DFT results

Mo3Al5 in Pmmm, on the lattice of Ti3Al5; DFT-PBE; density of states N(E) averaged over approximately EF ± 0.2 eV 0.893 states/eV per atom
rock-salt tin monophosphide; DFT-PBEsol; V/N 20.9 Å³ per atom
Ge3Si2Sn in P3m1, ε_biax = -0.5% in the (0001) plane; GFN1-xTB (tight binding); strain energy Es 0.571 meV per atom; mean biaxial stress (tension positive) -0.677 GPa
Ga6Nb4Si3Zn3 in Pmm2; DFT-PBEsol; density of states N(E) averaged over approximately EF ± 0.4 eV 0.280 states/eV per atom
beta-iron tetraphosphide, ε_biax = -3% in the (001) plane; DFT-PBEsol; strain energy Es 36.37 meV per atom; mean biaxial stress (tension positive) -14.44 GPa
β-silicon nitride; RPBE; calculated Eg (direct) 4.514 eV; vs observed: Si3N4 (Fd-3m): band gap 4.85 eV (powder, soft X-ray emission and absorption)
BBa3O7V in P6_3mc; DFT-r2SCAN; largest on-site spin moment 0.000 Bohr magnetons
Mo3S8Sn in Pmm2, ε_biax = -1.2% in the (010) plane; GFN1-xTB (tight binding) (remark: doubtful: it relaxed to a cell whose proportions differ from the given one's by over 8%); calculated band gap Eg 0.00 eV
Ge2O6Sn in C2, ε_biax = +1% in the (010) plane; TPSS; V/N 16.0 Å³ per atom
Ge3IrPd3Pt2 in Pm, ε_biax = -1.5% in the (010) plane; r²SCAN+rVV10; density of states N(E) averaged over approximately EF ± 0.2 eV 0.272 states/eV per atom
AlAs2Ga5P4 in Cm; GFN1-xTB (tight binding) (remark: without LO-TO splitting); maximum zone-center phonon frequency (no LO-TO splitting) 377 cm⁻¹
As5NiOs3Sb3 in Pm; DFT-PBE (remark: doubtful: the average over energy may be far from the value at the Fermi level itself, and can even change the other way); density of states N(E) averaged over approximately EF ± 0.4 eV 0.277 states/eV per atom
Cu6Se8TaV in P-4m2; DFT-PBEsol; V/N 21.5 Å³ per atom
GeHf2O6 in C2, ε_biax = +2.4% in the (100) plane; DFT-PBE; largest O–ligand distance in the first coordination shell 1.954 angstrom; strain component in the direction normal to (100) 0.763 %
GaInN2 in P3m1; DFT-HSE06; calculated Eg (direct) 1.433 eV; vs observed: In0.5Ga0.5N (alloy, wurtzite, P63mc): band gap 1.75 eV (film, 295 K, optical absorption)
MnFeCo2Ni4 in Pmm2, -0.5% biaxial strain in the (010) plane; MEAM (force field); V/N 11.2 Å³ per atom
NbP in P63/mmc; DFT-PBE; V/N 19.4 Å³ per atom
cubic lead titanate in Pm-3m; PBE0; calculated Eg (direct) 3.468 eV
Zn3HgSe4 in Pm, -0.5% biaxial strain in the (010) plane; MACE-MPA-0+D3(BJ) (machine-learned potential); V/N 24.3 Å³ per atom
copper gallium diselenide (CuGaSe2) in I4_1/amd; DFT-r2SCAN (remark: doubtful: it includes the strain energy of another functional's geometry); enthalpy of formation -0.31 eV per atom; vs observed: CuGaSe2 (I-42d): formation enthalpy -316.6 kJ/mol
Ga4Se3Te in P3m1, -2.25% strain along [1-100], no Poisson relaxation; PBE+D3(BJ); strain energy Es 4.087 meV per atom; σ (uniaxial, tension positive) -2.095 GPa
As3GaIn3P in Pmm2, under uniaxial strain of +0.75% in the [100] direction; DFT-PBEsol; a-axis length 4.221 angstrom; lattice parameter b 4.188 angstrom; lattice parameter c 11.85 angstrom; crystallographic density Dx 5.310 g/cm³; average nearest-neighbor distance ⟨dNN⟩ 2.547 angstrom; smallest first-neighbour distance of gallium 2.491 angstrom
LiO6RbTa2 in R32; DFT-PBE; CBM effective mass 0.47 m0
GeBi2Sb2Te7 in P-3m1, +3% biaxial strain in the (0001) plane; GLLB-SC; calculated Eg (direct) 0.422 eV